First-principles data

PBEsol gives BaCaTi2O6 (Imm2) (-2% biaxial strain in the (001) plane) a length of lattice vector a of 5.448 angstrom, a lattice parameter b of 7.646 angstrom, a lattice parameter c of 5.737 angstrom, a crystallographic density Dx of 5.130 g/cm³, an average nearest-neighbor distance of 2.002 angstrom and a minimum first-shell coordination distance d_min of O of 1.852 angstrom.

LDA predicts that MoN2Ti3 (Imm2) has a length of lattice vector a of 4.110 angstrom, a lattice parameter b of 4.115 angstrom, a lattice parameter c of 8.471 angstrom, a crystallographic density Dx of 6.203 g/cm³ and an average nearest-neighbor distance of 1.998 angstrom.

PBEsol predicts that Ge2NbO6Zr (Pmm2) has a length of lattice vector a of 3.968 angstrom, a lattice parameter b of 7.979 angstrom, a lattice parameter c of 4.238 angstrom, a crystallographic density Dx of 5.263 g/cm³ and an average nearest-neighbor distance of 1.989 angstrom.

PBEsol predicts that InN2Sc (R-3m) (at 4 GPa) has a length of lattice vector a of 3.228 angstrom, a lattice parameter c of 15.44 angstrom, a crystallographic density Dx of 6.713 g/cm³, an average nearest-neighbor distance of 2.246 angstrom, a minimum first-shell coordination distance d_min of N of 2.227 angstrom and a longest N–X distance (X = first-shell neighbor) of 2.304 angstrom.

PBEsol predicts that AuCl3In2 (P-3m1) (at 3 GPa) (remark: doubtful) has a length of lattice vector a of 4.177 angstrom and a lattice parameter c of 9.657 angstrom.

PBE+U predicts that Eu2In6Pb2Rh (P4/mmm) has a length of lattice vector a of 4.736 angstrom and a lattice parameter c of 13.11 angstrom.

As measured, LuH2 (Fm-3m) has a = 5.033 Å (cubic fluorite-type, powder) and a density of 9.22 g/cm³ (fluorite). r²SCAN predicts that cubic lutetium dihydride has a length of lattice vector a of 5.004 angstrom, a crystallographic density Dx of 9.384 g/cm³, an average nearest-neighbor distance of 2.167 angstrom, a minimum first-shell coordination distance d_min of H of 2.167 angstrom and a longest H–X distance (X = first-shell neighbor) of 2.167 angstrom.

PBEsol gives TaW2 (Fmmm) (+2.4% uniaxial strain along [001]) a length of lattice vector a of 3.165 angstrom, a lattice parameter b of 4.494 angstrom, a lattice parameter c of 13.82 angstrom, a crystallographic density Dx of 18.54 g/cm³, an average nearest-neighbor distance of 2.742 angstrom and a minimum first-shell coordination distance d_min of W of 2.738 angstrom.

PBEsol predicts that CdMgO4Zn2 (P3m1) has a length of lattice vector a of 3.316 angstrom, a lattice parameter c of 10.82 angstrom, a crystallographic density Dx of 5.343 g/cm³, an average nearest-neighbor distance of 1.991 angstrom, a minimum first-shell coordination distance d_min of Mg of 1.974 angstrom and a longest Mg–X distance (X = first-shell neighbor) of 1.993 angstrom.

PBE+U gives LiO4PtV (Imma) a length of lattice vector a of 5.984 angstrom, a lattice parameter b of 6.177 angstrom and a lattice parameter c of 8.693 angstrom.

PBE gives C2LiNa (C2/c) (-0.75% biaxial strain in the (001) plane) a length of lattice vector a of 6.392 angstrom, a lattice parameter b of 6.149 angstrom, a lattice parameter c of 6.167 angstrom, a crystallographic density Dx of 1.499 g/cm³, an average nearest-neighbor distance of 1.816 angstrom and a minimum first-shell coordination distance d_min of Li of 2.204 angstrom.

r²SCAN gives CGe2Si2Sn (P3m1) a length of lattice vector a of 3.800 angstrom, a lattice parameter c of 9.338 angstrom, a crystallographic density Dx of 4.723 g/cm³, an average nearest-neighbor distance of 2.191 angstrom, a minimum first-shell coordination distance d_min of Ge of 2.350 angstrom and a longest Ge–X distance (X = first-shell neighbor) of 2.644 angstrom.